{"formula": "LiAgS2", "sg": "Pnnm", "xc": "PBEsol", "formation energy [eV/atom]": -0.43}
{"formula": "rhombohedral KNbO3", "sg": "R3m", "xc": "PBE", "remark": "doubtful", "mean electron effective mass [m_e]": 1.06}
{"formula": "wurtzite GaSb", "sg": "P63mc", "case": "+3.38% shear strain between [1-100] and [11-20]", "xc": "PBEsol", "energy relative to the unstrained cell [meV/atom]": 3.085, "shear stress [GPa]": 1.053}
{"formula": "PtSn4", "sg": "Ccce", "case": "+1.5% equibiaxial strain in (001)", "xc": "MACE-MPA-0 (machine-learned potential)", "volume [Å³/atom]": 24.9, "measured": "unstrained PtSn4 (Ccce): volume 23.39 Å³/atom (diffraction)"}
{"formula": "Ta3W2C5", "sg": "C2/m", "case": "-1.5% equibiaxial strain in (001)", "xc": "PBEsol", "lattice constant a [Å]": 10.19, "lattice constant b [Å]": 3.062, "lattice constant c [Å]": 7.691, "density [g/cm³]": 15.41, "mean distance to the nearest neighbour [Å]": 2.167, "shortest distance from Ta to its first shell of neighbours [Å]": 2.164}
{"formula": "cubic perovskite potassium manganese trifluoride", "case": "+1% equibiaxial strain in (001)", "xc": "PBEsol", "volume [Å³/atom]": 14.8, "measured": "unstrained KMnF3 (Pm-3m): volume 14.70 Å³/atom (298 K, diffraction)"}
{"formula": "indium(III) nitride (InN)", "sg": "P6_3/mmc", "xc": "PBEsol", "bulk modulus [GPa]": 168, "measured": "InN (P63mc): bulk modulus 126 GPa (powder)"}
{"formula": "hexagonal GaTe", "sg": "P63/mmc", "xc": "r²SCAN+D4", "remark": "without LO-TO splitting", "highest zone-center phonon frequency [cm-1]": 288, "measured": "GaTe (P63/mmc): highest zone-centre phonon 287.1 cm⁻¹ (film, micro-Raman)"}
{"formula": "TiMo", "sg": "Cmmm", "case": "+1.12% shear strain between [100] and [010]", "xc": "PBEsol", "remark": "without LO-TO splitting", "highest zone-center phonon frequency [cm-1]": 236}
{"formula": "TaNb5N6", "sg": "P-62m", "case": "+1.6% biaxial strain in the (0001) plane, other dimensions held", "xc": "revPBE", "density of states within about 0.4 eV of the Fermi level [states/eV per atom]": 0.224, "energy relative to the unstrained cell [meV/atom]": 12.94, "mean in-plane stress, positive in tension [GPa]": 11.38}
{"formula": "Ni2BiPO6", "sg": "Cmcm", "xc": "PBE+U", "volume [Å³/atom]": 12.4}
{"formula": "lead hafnium oxide (PbHfO3)", "sg": "P4mm", "case": "keeping the PbTiO3 lattice", "xc": "HSE06", "calculated smallest direct gap [eV]": 3.624, "measured": "unstrained PbHfO3 (perovskite, Pbam): band gap 3.4 eV (optical measurement)"}
{"formula": "SiGe5N8", "sg": "Pm", "xc": "PBE", "remark": "doubtful", "hole mass (harmonic mean over directions) [m_e]": 8.626}
{"formula": "InGaAl2Sb4", "sg": "Cm", "case": "uniaxially strained by +1% along [001]", "xc": "PBEsol", "volume [Å³/atom]": 30.3}
{"formula": "Sr2HfPbO6", "sg": "I4/m", "xc": "SCAN", "calculated band gap [eV]": 2.97}
{"formula": "DyVSb3", "sg": "Pbcm", "xc": "PBE", "volume [Å³/atom]": 24.1}